Computed values

As2 Pb1 Si1 (space group No. 160), +0.75% biaxial strain parallel to (0001); MACE-MPA-0+D3(BJ) (machine-learned potential); strain energy E_s 0.389 meV/atom; average in-plane stress (tensile positive) 0.305 GPa
Ag1 Ti1 (space group No. 129), constrained to the TiCd lattice; DFT (PBE); density of states N(E) averaged over approximately E_F ± 0.2 eV 0.707 states/eV per atom
Ba1 O6 Pb1 Sn2 (space group No. 25); DFT (PBE); E_form -1.76 eV atom⁻¹
O13 Pb4 Sb2 Zr2 (space group No. 44); HSE06@PBE; theoretical minimum direct band gap 3.501 eV
Mn1 Pb1 Se2 (space group No. 141), constrained to the CaMnSe₂ lattice; DFT (PBE); maximum spin magnetic moment on a single atom 4.177 μB
In1 N2 Sc1 (space group No. 166); r2SCAN meta-GGA; cell volume per atom 12.0 Å³ per atom
YAl3N4 (space group Cmmm), +3% biaxial strain in the (001) plane, other dimensions held; GW (G0W0@PBE); theoretical minimum direct band gap 2.734 eV
Cu1 O2 P1 (space group No. 99); DFT (PBEsol); mass per unit volume 5.069 g/cm^3; average nearest-neighbor distance 1.957 Å; a-axis length 3.913 Å; c-axis length 2.707 Å; average distance from the P site to its 4 nearest neighbors 1.956 Å
MoSn2Se6 (space group R-3), on the lattice of MoSn2S6; rev-vdW-DF2; average nearest-neighbor distance 2.556 Å; average distance from the Se site to its 3 nearest neighbors 2.641 Å
Ba1 O6 Pb1 Ti2 (space group No. 123), -1% biaxial strain parallel to (110); DFT (PBE); a-axis length 3.993 Å; c-axis length 7.906 Å; mass per unit volume 7.066 g/cm^3; average nearest-neighbor distance 2.142 Å; shortest Ti nearest-neighbour distance 1.948 Å; maximum distance from Ti to its first-shell neighbors 2.005 Å
Ba2 Ca1 O9 V3 (space group No. 12); PBE+U; a-axis length 9.925 Å; lattice constant b 5.723 Å; c-axis length 14.62 Å; lattice parameter β (conventional cell) 101.1 deg
Cd2 F6 Hg1 (space group No. 12); HSE06 hybrid DFT; theoretical electronic band gap 4.13 eV
tungsten disulphide (space group No. 205); DFT-LDA; bulk elastic modulus 178 GPa; vs measured: WS2 (P63/mmc): bulk modulus = 61 GPa
Cl2 In1 P2 V1 (space group No. 6), +0.5% biaxial strain parallel to (100); rev-vdW-DF2; maximum spin magnetic moment on a single atom 1.756 μB; strain energy E_s 0.129 meV/atom; average in-plane stress (tensile positive) 0.258 GPa
B2 TiCo (space group Pm-3m), -1.5% uniaxial strain along [111]; MEAM (force field); strain energy E_s 2.765 meV/atom; uniaxial normal stress (compression negative) -4.785 GPa
indium monotelluride (space group No. 194); PBE+D3(BJ); bulk elastic modulus 24 GPa; vs measured: InTe (I4/mcm): bulk modulus = 28.7 GPa (high-pressure diffraction)
As1 Ga3 P2 (space group No. 8), ordered, space group Cm; DFT (PBEsol); a-axis length 6.746 Å; lattice constant b 11.69 Å; c-axis length 6.748 Å; mass per unit volume 4.582 g/cm^3; average nearest-neighbor distance 2.366 Å; lattice parameter β (conventional cell) 109.5 deg
layered LiCoO2 (space group R-3m); DFT (PBEsol); cell volume per atom 7.9 Å³ per atom; vs measured: volume = 8.04 Å³/atom (298 K, diffraction)
Bi1 O3 Pb1 (space group No. 221); DFT (PBEsol); E_form -0.97 eV atom⁻¹
Mn2 S1 Se1 (space group No. 156), +1.6% (10-10) biaxial strain, out-of-plane dimension fixed; DFT (PBE) (remark: not the ground state); magnetization M 2.50 μB per atom
silicon dioxide (space group No. 180), +3% biaxial strain parallel to (10-10); DFT (PBE); cell volume per atom 14.4 Å³ per atom; vs measured: unstrained SiO2 (P6222): volume = 13.23 Å³/atom (diffraction)
Al1 Cr1 Cs1 O4 (space group No. 44); PBE+U; a-axis length 5.737 Å; lattice constant b 9.068 Å; c-axis length 9.968 Å
Mo5 N6 Zr1 (space group No. 12), +2% biaxial strain parallel to (010); PET-OMAD-S (machine-learned potential); cell volume per atom 10.4 Å³ per atom
rock-salt tin arsenide; r2SCAN meta-GGA; density of states N(E) averaged over approximately E_F ± 0.2 eV 0.307 states/eV per atom; average v_F 15.10 10⁵ m/s